Calculated properties

We ran DFT (PBEsol) on ε-Ag3Sn (space group Pmmn) (-2.4% biaxial strain in the (001) plane) and found that its mean atomic volume is 18 Å³ per atom. In the lab, unstrained Ag3Sn (Pmmn) shows a volume of 18.49 Å³/atom (diffraction).